Task: estimate the SCAN+rVV10 result for Nb5Ru in P4/mmm (+1% biaxial strain in the (001) plane).
Answer: density of states N(E) averaged over approximately E$_{F}$ ± 0.2 eV 0.738 states/eV per atom

Task: estimate the r2SCAN result for ordered Hf$_{0.5}$Zr$_{0.25}$Ti$_{0.25}$O$_{2}$ in P$\bar{4}$2m, no. 111 ((001) biaxial strain, ε = +1%).
Answer: cell volume per atom 11 A^3/atom

Q: What does LAK give for ordered Mg$_{0.25}$Hg$_{0.25}$Zn$_{0.5}$Te in Amm2, no. 38?
A: The calculated lowest direct band-gap energy E$_{dir}$ is 1.013 eV.

Task: estimate the HSE12s result for C5H4N2O3S2 in P-1.
Answer: calculated lowest direct band-gap energy E$_{dir}$ 3.277 eV

Q: What does HSE06+D3 give for C$_{2}$H$_{2}$N$_{2}$O in Pnma, no. 62 (P = 3 GPa)?
A: The calculated lowest direct band-gap energy E$_{dir}$ is 5.270 eV.

Q: What does r2SCAN+rVV10 give for WSn$_{2}$S$_{6}$ in C2/m, no. 12 (uniaxially strained by -2% along [010])?
A: The cell volume per atom is 22 A^3/atom.

Task: estimate the PBEsol result for MnMoAs2 in Pmn21 (spins up-up-down-down).
Answer: magnetic moment per atom 0.0 μB per atom

Q: What does r2SCAN give for TiMnO$_{3}$ in R3c, no. 161 (P = 10 GPa)?
A: The (V − V$_{0}$)/V$_{0}$ is -4.859 %.

Q: What does PBEsol give for CsLaCdSe3 in Cmcm (remark: without LO-TO splitting)?
A: The highest-frequency Γ mode without LO–TO splitting is 197 cm⁻¹.

Q: What does HSE06 give for caesium manganese bromide (CsMnBr$_{3}$) in P6$_{3}$/mmc, no. 194 (remark: not the ground state; doubtful)?
A: The hole effective mass (harmonic mean over directions) is 0.981 mₑ.

Q: What does BEEF-vdW give for indium(II) telluride-I (uniaxially strained by +0.8% along [001])?
A: The cell volume per atom is 35 A^3/atom.
Experiment gives unstrained InTe (Fm-3m) a volume of 29.22 Å³/atom (diffraction).

Task: estimate the r2SCAN result for Au$_{2}$Cu$_{3}$ in R$\bar{3}$m, no. 166.
Answer: cell volume per atom 14 A^3/atom

Task: estimate the r2SCAN result for HfTiAl in P6$_{3}$/mmc, no. 194.
Answer: bulk modulus B$_{0}$ 120 GPa

Q: What does B3LYP give for carbon bisulfide (CS$_{2}$) in Pnma, no. 62?
A: The calculated band gap E$_{g}$ is 4.5 eV.

Task: estimate the r2SCAN result for Mg$_{4}$Sn$_{3}$S$_{7}$ in Imm2, no. 44 (P = 0.5 GPa).
Answer: cell volume per atom 21 A^3/atom

Q: What does CHGNet 0.3.0 (machine-learned potential) give for Au$_{2}$InGa$_{2}$ in P6$_{3}$/mmc, no. 194 (uniaxially strained by +1% along [0001])?
A: The cell volume per atom is 21 A^3/atom.

Task: estimate the PBEsol result for Ti3MoC4 in I4/mmm.
Answer: bulk modulus B$_{0}$ 297 GPa

Task: estimate the M06-2X result for CS14 in R-3m (+1.5% biaxial strain in the (0001) plane).
Answer: calculated lowest direct band-gap energy E$_{dir}$ 6.097 eV

Task: estimate the HSE06 result for Cd5OSe4 in I-4m2 (on the lattice of Cd5OS4).
Answer: calculated lowest direct band-gap energy E$_{dir}$ 1.428 eV

Q: What does rVV10 give for ZrICl in P$\bar{1}$, no. 2?
A: The formation energy per atom is -1.5 eV per atom.

Task: estimate the r2SCAN result for Cs$_{3}$TiF$_{6}$ in I4/mmm, no. 139.
Answer: formation energy per atom -3.2 eV per atom

Q: What does HSE06 give for lead zinc tungstate (Pb$_{2}$ZnWO$_{6}$) in I4/m, no. 87?
A: The cell volume per atom is 13 A^3/atom.

Q: What does r2SCAN give for Ag2PdHg2Cl8 in C2/m (remark: doubtful: it includes the strain energy of another functional's geometry)?
A: The formation energy per atom is -0.7 eV per atom.

Q: What does PBEsol give for AlGeP in P3m1?
A: The effective mass of electrons is 0.34 mₑ.